Computed values

At the DFT (PBEsol) level, the (001) surface of RuSbS (space group P21/c) (11.5 Å film) shows a vacuum work function of 4.67 eV.

According to DFT (PBE), the (010) surface of orthorhombic chromium arsenide (5.4 Å film) has a surface formation energy of 1.35 J m-2.

According to DFT-LDA, Ag11CuSn4 (space group Fmm2) has a density of states within about 0.4 eV of the Fermi energy of 0.274 states/eV per atom.

According to DFT (r2SCAN), the neutral Ru vacancy (VRu) in NbRuCuAl (space group No. 47) (32-atom cell) has an average outward breathing displacement of the defect's nearest neighbours of -0.071 Å and a displacement d_max of the most displaced host atom of 0.146 Å.

According to rigid-ion Morse (force field), SrCaBa2Zr4O12 (space group I4/mmm) has a highest zone-center phonon frequency of the computed cell of 967.1 cm-1.

According to PET-OMat-S (machine-learned potential), the (10-10) surface of TaMoN2 (space group No. 164) (7.4 Å film) has a surface formation energy of 1.94 J m-2.

According to DFT (PBEsol), the (110) surface of NdB6 (space group Pm-3m) (8.7 Å film) has a vacuum work function of 5.05 eV. In the lab, it shows a work function of 3.16 eV (single crystal, (110) face, 295 K, photoemission).

According to DFT (PBE), the neutral N interstitial (N_i) in AlB2-type vanadium diboride (space group No. 191) (24-atom cell) has a density of states within about 0.4 eV of the Fermi energy of 0.400 states/eV per atom.

According to SevenNet-l3i5 (machine-learned potential), the (11-20) surface of NiAs-type zirconium monotelluride (7.5 Å film) has a surface formation energy of 0.81 J m-2.

According to RPBE, β-cobalt has a total magnetic moment per atom of 1.59 Bohr magnetons per atom. In the lab, it shows a saturation moment per atom of 1.7 μB (fcc, approximate value).

According to PET-OMat-S (machine-learned potential), TiZrSn2S8 (space group C2/m) has an atomic volume of 23.4 Å³/atom.

According to PBEsol+D3(BJ), the (11-20) surface of Ga2CO (space group P3m1) (9.9 Å film) has a calculated bandgap energy of 0.00 eV.

At the DFT (PBEsol) level, an O-on-C substitution (OC) (site 2 of 6) in SiC (silicon carbide) (space group No. 6) (1 in 12) shows a density of states within about 0.4 eV of the Fermi energy of 0.107 states/eV per atom.

At the MACE-MPA-0 (machine-learned potential) level, neutral As on the P site (AsP) (site 1 of 2) in Ga6P2AsSb3 (space group No. 6) (24-atom cell, from the pure elements) shows a defect formation enthalpy ΔHf of 0.07 eV.

According to DFT (PBE), the (010) surface of Be3ZnO4 (space group No. 38) (10.2 Å film) has a calculated bandgap energy of 0.00 eV.

At the AM05 level, HfNbTi2O8 (space group No. 89) (remark: doubtful) shows a density of states within about 0.4 eV of the Fermi energy of 0.318 states/eV per atom and a spin polarization near the Fermi level of 56.66 %.